Within PBEsol, RuCoNiSi6 (space group Imm2, No. 44) (at 16 GPa) is found to have a volume of 12 Å³ per atom.

Within HSE06@PBE, a sheet of CdZnCl4 (in-plane εxx = εyy = +3%) is found to have a computed smallest direct gap of 5.215 eV.

CuPdCo4Pt2 (space group P2/m, No. 10) was studied in WC, where its density of states within about 0.2 eV of the Fermi level equals 1.093 states/eV per atom, its spin polarisation near the Fermi level equals -68.33 % and its largest spin moment on one atom equals 1.832 μB.

LiHg3Ga3Bi (space group P4mm, No. 99) was studied in PBEsol, where its volume equals 21 Å³ per atom.

Within rev-vdW-DF2, KAsO2 (space group R-3m, No. 166) is found to have a mean electron mass of 0.38 electron masses.

RhCu3 (space group Cmme, No. 67) (at 6 GPa) was studied in BLYP, where its density of states within about 0.2 eV of the Fermi level equals 0.737 states/eV per atom.

Within SevenNet-l3i5 (machine-learned potential), Ga6AlP2As5 (space group Cm, No. 8) is found to have an energy of formation of -0.4 eV per atom.

A sheet of MnFeTe2 (+1% in-plane uniaxial strain perpendicular to the shortest lattice vector) was studied in PBE, where its work function equals 4.3 eV.

Within PBE+D3(BJ), Ba2InSbO6 (space group P4/mmm, No. 123) is found to have an elastic constant C44 of 66.05 GPa, a Poisson's ratio (Hill average) of 0.234, a longitudinal speed of sound in a polycrystal of 5.748 km/s, a transverse speed of sound in a polycrystal of 3.388 km/s and an elastic Debye temperature of 453.1 K.

Ta2Se5 (space group Cmmm, No. 65) was studied in r2SCAN, where its density of states within about 0.2 eV of the Fermi level equals 0.569 states/eV per atom.

MnCuAlSn (space group P4mm, No. 99) was studied in PBEsol, where its lattice constant a equals 3.094 Å, its lattice constant c equals 6.264 Å, its density equals 7.316 g/cm³, its mean distance to the nearest neighbour equals 2.623 Å, its shortest distance from Al to its first shell of neighbours equals 2.561 Å and its longest distance from Al to its first shell of neighbours equals 2.583 Å.

MnFe2Pd4Ni5 (space group Pmm2, No. 25) was studied in PBEsol, where its lattice constant a equals 3.633 Å, its lattice constant b equals 3.671 Å, its lattice constant c equals 11.05 Å, its density equals 9.980 g/cm³, its mean distance to the nearest neighbour equals 2.555 Å and its shortest distance from Ni to its first shell of neighbours equals 2.522 Å.

Within r2SCAN+rVV10, cubic SrTiO3 (space group Pm-3m) (+2% uniaxial strain along [110]) is found to have a computed smallest direct gap of 2.514 eV. In experiments on unstrained SrTiO3 (cubic perovskite, Pm-3m), the smallest direct gap is 3.75 eV.

Within PBE0@PBE, HInO2 (space group Pmn21, No. 31) is found to have a computed band gap of 4.0 eV. Experimentally, HInO2 (Pmn21) has an optical gap of 3.7 eV (at an unstated temperature, by diffuse reflectance, on a powder).

PtCu3Al4 (space group P4/mmm, No. 123) was studied in PET-MAD-S 1.6 (machine-learned potential), where its elastic constant C11 equals 120.4 GPa, its elastic constant C12 equals 127.8 GPa, its elastic constant C13 equals 117.6 GPa, its elastic constant C33 equals 184.4 GPa and its elastic constant C44 equals 89.69 GPa.

CuGaSSe (space group P3m1) (+0.5% biaxial strain in the (11-20) plane) was studied in PBE, where its strain normal to the (11-20) plane equals -0.521 %.

TaNbHfN3 (space group Amm2, No. 38) was studied in SevenNet-0 (machine-learned potential), where its lowest optical phonon at the zone centre (negative if imaginary) equals 87.80 cm⁻¹.

Within PBE, HfVN2 (space group P-6m2, No. 187) (ε_biax = +2.4% in the (0001) plane) is found to have a volume of 10 Å³ per atom.

GeSi5N8 (space group Pm, No. 6) (ε_biax = -1.6% in the (010) plane) was studied in GFN1-xTB (tight binding), where its energy relative to the unstrained cell equals 7.219 meV/atom and its mean in-plane stress, positive in tension equals -6.333 GPa.

Ge3Si5 (space group Cmm2, No. 35) (at 4 GPa) was studied in CHGNet 0.3.0 (machine-learned potential), where its lowest optical phonon at the zone centre (negative if imaginary) equals 66.08 cm⁻¹.

TlAlZr2O6 (space group Amm2, No. 38) was studied in PBEsol, where its volume equals 18 Å³ per atom.

rock-salt SnSb (space group Fm-3m, No. 225) was studied in PBE, where its density of states within about 0.2 eV of the Fermi level equals 0.475 states/eV per atom, its mean Fermi velocity equals 13.03 10⁵ m/s, its shear modulus (Hill average) equals 25.45 GPa, its Young's modulus (Hill average) equals 65.48 GPa, its elastic constant C11 equals 120.6 GPa and its elastic constant C12 equals 16.37 GPa.

Ge2SbAlTe5 (space group P3m1, No. 156) (ε_biax = +2% in the (0001) plane) was studied in rev-vdW-DF2 (remark: doubtful: the gap is so narrow that the bands may be crossed or inverted), where its computed band gap equals 0.0 eV.

Within PBEsol, Li2HgSiTe4 (space group I-42m, No. 121) is found to have a lowest optical phonon at the zone centre (negative if imaginary) of 29.88 cm⁻¹.

CrTaN2 (space group P4/mmm, No. 123) was studied in PBE, where its density of states within about 0.2 eV of the Fermi level equals 0.463 states/eV per atom, its spin polarisation near the Fermi level equals 12.88 % and its largest spin moment on one atom equals 2.263 μB.

Within r2SCAN, Al2BP3 (space group P3m1, No. 156) is found to have a hole mass (harmonic mean over directions) of 0.348 m_e.

Within PBE, Al10P8SbAs (space group Pm, No. 6) (with the lattice vectors of Ga10P8SbAs) is found to have a mean distance to the nearest neighbour of 2.399 Å and a mean distance from the Al site to its 4 nearest neighbours of 2.427 Å.

Within LDA, ideal β-cristobalite GeO2 (space group Fd-3m) (remark: doubtful) is found to have a volume of 21 Å³ per atom. Experiment gives GeO2 (P42/mnm) a volume of 9.22 Å³/atom (diffraction).

Ti2SSeTe2 (space group P3m1, No. 156) (with the lattice vectors of Hf2SSeTe2) was studied in PBE+D3(BJ), where its mean distance to the nearest neighbour equals 2.634 Å.

Within PBEsol, Ga-I (ε_biax = -1.2% in the (001) plane) is found to have a density of states within about 0.2 eV of the Fermi level of 0.199 states/eV per atom, an energy relative to the unstrained cell of 2.062 meV/atom and a mean in-plane stress, positive in tension of -1.481 GPa.

WPCl (space group P-6m2, No. 187) (at 2 GPa) was studied in r2SCAN+rVV10, where its density of states within about 0.2 eV of the Fermi level equals 0.581 states/eV per atom.

Within PBE, W3VS8 (space group Pmm2) (remark: doubtful: it includes the strain energy of another functional's geometry) is found to have an energy of formation of -0.9 eV per atom.